CH3Cl3Sn (Pnma): calculated and measured properties

### Volume
| source | value | notes |
|---|---|---|
| MACE-MPA-0+D3(BJ) (machine-learned potential) | 20.85 Å³/atom | calculated |
| rVV10 | 19.07 Å³/atom | calculated |
| HSE06+D3 | 21.4 Å³/atom | calculated |
| r²SCAN+D3(BJ) | 19.48 Å³/atom | calculated |
| r²SCAN+rVV10 | 19.07 Å³/atom | calculated |
| PET-MAD-S 1.6+D3(BJ) (machine-learned potential) | 19.31 Å³/atom | calculated |
| experiment | 20.38 Å³/atom | 293 K, diffraction |